Simulation summary

PET-OMAD-S (machine-learned potential) predicts that monoclinic SSeTi (Pc, No. 7) has a cell volume per atom of 25.7 Å3/atom.
r2SCAN predicts that trigonal IrMo2O6 (P-3m1, No. 164) (remark: not the ground state) has a cell volume per atom of 9.9 Å3/atom.
rVV10 gives triclinic C12H10Cl2HgN2O4 (P-1, No. 2) (at 1 GPa) a cell volume per atom of 10.5 Å3/atom. Measurements on C12H10Cl2HgN2O4 (P-1) at ambient pressure find a volume of 11.63 Å³/atom (298 K, diffraction).
PBEsol gives V2MoGe2 (P4/mbm) a cell volume per atom of 14.2 Å3/atom.
HSE06 gives triclinic AlGa3La4O12 (P-1, No. 2) a cell volume per atom of 11.5 Å3/atom.
HSE06 predicts that Zr2InC MAX phase (P63/mmc) has a cell volume per atom of 18.2 Å3/atom.
rigid-ion Morse (force field) gives tetragonal BaO6SrZr2 (I-42m, No. 121) a cell volume per atom of 14.5 Å3/atom.
PBEsol gives Zr2MnCu (P4/mmm) (P4/mmm order with 33% unlike pairs) a cell volume per atom of 16.2 Å3/atom.
LDA gives orthorhombic MgSe2Sn2Te (Fmm2, No. 42) a cell volume per atom of 26.2 Å3/atom.
mBEEF predicts that tetragonal RhTi (P4/mmm, No. 123) has a cell volume per atom of 14.6 Å3/atom. When it is measured, the volume is 14.95 Å³/atom (diffraction).
PET-OMat-S (machine-learned potential) gives orthorhombic CoV11 (Immm, No. 71) a cell volume per atom of 13.1 Å3/atom.
MACE-MPA-0 (machine-learned potential) gives triclinic CMoSi2TiY2 (P1, No. 1) a cell volume per atom of 17.6 Å3/atom.